Computed values

1. PdAl5 (I4/mcm, No. 140), substitutional Ni impurity at the Pd site (Ni(Pd)), 1 in 8: HSE06 energy of substitution 0.67 eV
2. Pt6Zn2PbSb3 (Pm, No. 6): SevenNet-l3i5 (machine-learned potential) average volume per atom 20.4 Å3/atom
3. Sr3V2O8 (strontium orthovanadate) (R-3m, No. 166): vdW-DF3-opt2 me* 1.97 mₑ
4. MgI2 (P3m1), Te substituting for I (site 3 of 6), 1 in 24: r2SCAN+D3(BJ) cell parameter a 4.140 Å, unit-cell parameter c 20.79 Å, average nearest-neighbor distance at the 3-coordinate dopant site 2.934 Å, atomic volume change ΔΩ/Ω0 -0.378 %
5. Mg4ZrAg5 (P4/mmm, No. 123): r²SCAN cell parameter a 3.217 Å, unit-cell parameter c 17.76 Å, ρ_calc 6.575 g/cc, nearest-neighbor distance averaged over all atoms 2.867 Å, separation of the closest pair of atoms 2.846 Å
6. Ta4Nb3VC8 (P2/m, No. 10), neutral vanadium-on-Nb antisite defect (site 1 of 2), 32-atom cell: r²SCAN mean radial displacement of the defect's first coordination shell (positive outward) -0.039 Å, largest displacement magnitude among host-lattice atoms 0.042 Å
7. YInSe3 (P21/m), (100) surface, 13.9 Å film: r²SCAN IP 5.86 eV
8. LaSe2 (lanthanum diselenide) (Immm, No. 71): r²SCAN average volume per atom 29.8 Å3/atom
9. stannite CuZn2InS4 (I-42m): HISS calculated energy band gap 2.58 eV
10. Y3C (0 1 0) (Immm, No. 71), 7.4 Å film: HSE12s vacuum work function 2.60 eV
11. Zr3Cr8Al (P3m1, No. 156), substitutional Hf impurity at the Zr site (Hf(Zr)) (next to 12 Cr and 4 Zr), 1 in 9: optB88-vdW DOS within ~0.4 eV of EF 1.038 states/eV per atom
12. Sc5GaN6 (Pmmm, No. 47): HISS calculated largest Eg near the Fermi energy 1.927 eV, calculated ε(lowest unoccupied) − ε(highest occupied) 1.927 eV
13. CaZrSiGeO7 (P1): MACE-MPA-0 (machine-learned potential) (remark: doubtful: the cell and its end members may not have kept one structure) energy relative to the composition-weighted average of CaZrSi2O7 and CaZrGe2O7 in their C2 forms -0.117 meV per atom
14. HfVS2Te2 (P2/m, No. 10): rev-vdW-DF2 average layer spacing d_avg 6.400 Å
15. Pt2Co2SiGe (P4mm), Al substituting for Si, 1 in 4: r²SCAN cell parameter a 3.594 Å, unit-cell parameter c 6.182 Å, average nearest-neighbor distance at the 9-coordinate dopant site 2.510 Å, atomic volume change ΔΩ/Ω0 1.029 %
16. Ti3Zn2N (0 0 1) (P4_132, No. 213), 10.1 Å film: HISS vacuum work function 3.70 eV
17. YRhAuAg (Pmmm), neutral Ag-on-Rh antisite, 32-atom cell: r²SCAN DOS within ~0.4 eV of EF 0.397 states/eV per atom
18. MnOF2 (0 1 0) (P2_1/c, No. 14), 9.8 Å film: HSE06 largest on-site spin moment 4.113 Bohr magnetons
19. RhPt2B (Pmmn), (100) surface, 5.6 Å film: r2SCAN+SOC (remark: doubtful: the cells may differ in a second way, such as a distortion that only some of them made, so their differences needn't come from the stated change) DOS within ~0.2 eV of EF 0.775 states/eV per atom
20. ScFeCo2Sb2 (1 0 0) (Pmn2_1, No. 31), 8.3 Å film: LDA magnetization M 0.45 μ_B/atom
21. perovskite LuGaO3 (1 0 0), 11.0 Å film: HSE06 specific surface energy 1.36 J/m²
22. La4AgAl (1 1 0) (P4/mmm, No. 123), 8.2 Å film: vdW-DF-cx (remark: doubtful: it includes the strain energy of another functional's geometry) specific surface energy 1.06 J/m²
23. GdVO4 (I41/amd): r²SCAN average volume per atom 13.7 Å3/atom [experiment: volume 13.86 Å³/atom (293 K, diffraction)]
24. La8IrPt5 (I-4, No. 82), neutral Pt-on-La antisite defect (Pt(La)) (next to 3 Pt), 28-atom cell, from the pure elements: r²SCAN defect formation energy 0.86 eV
25. Cu3AlTe4 (P-43m, No. 215), substitutional Sn impurity at the Al site (Sn(Al)), 1 in 4: LDA (remark: doubtful: it includes the strain energy of another functional's geometry) energy of substitution 1.27 eV
26. Y3PSb2 (I4/mmm, No. 139): PBEsol C33 177.6 GPa, C44 27.41 GPa, Poisson's ratio (Voigt–Reuss–Hill average) 0.252, speed of sound (longitudinal, polycrystalline) 4.749 km s⁻¹, shear sound speed (polycrystalline) 2.737 km s⁻¹, Debye temperature from elastic wave velocities 303.8 K
27. Mn2Ge (10-10) (P6_3/mmc, No. 194), 14.2 Å film: LDA (remark: doubtful: it includes the strain energy of another functional's geometry) specific surface energy 2.42 J/m²
28. YRh2B2C (Fmmm, No. 69): r²SCAN average volume per atom 12.3 Å3/atom
29. Mg2Sc2Co (0 0 1) (I4/mmm, No. 139), 10.0 Å film: r²SCAN magnetization M 0.23 μ_B/atom
30. Ti2Pd2Sn (R-3m, No. 166): r²SCAN DOS within ~0.2 eV of EF 0.500 states/eV per atom, spin polarization around the Fermi energy 66.78 %, largest on-site spin moment 0.907 Bohr magnetons
31. HfZr3N2 (Amm2, No. 38): MACE-MPA-0 (machine-learned potential) average volume per atom 16.1 Å3/atom
32. Sr2AuGe3 (Fmmm, No. 69), substitutional Zn impurity at the Ge site (Zn(Ge)) (site 2 of 2), 1 in 12: r²SCAN energy of substitution 0.39 eV